Formula  Space group  System  experimental value  Method  Mean atomic volume [Å3/atom]
iodine pentoxide  No. 9  -  -  r²SCAN+D4  16
Cs3Rb2Ca2Cl9 (cesium rubidium calcium chloride)  No. 36  nonmagnetic calculation  -  r²SCAN+rVV10  35
Co7O8 (cobalt oxide)  No. 119  -  -  r²SCAN+U  12
LiFeSe2 (lithium iron selenide)  No. 156  -  -  r2SCAN  23
CsCrO2 (cesium chromium oxide)  No. 62  -  -  r2SCAN  19
Co2Mn3O8 (cobalt manganese oxide)  No. 12  -  Co2Mn3O8 (Pmn21): volume = 10.16 Å³/atom (diffraction)  r²SCAN+U  10
NaCuO (sodium copper oxide)  No. 123  -  NaCuO (I4/m): volume = 15.31 Å³/atom (diffraction)  r²SCAN+rVV10  14
cesium tin iodide  No. 62  -  volume = 43.59 Å³/atom (300 K, diffraction)  r2SCAN  47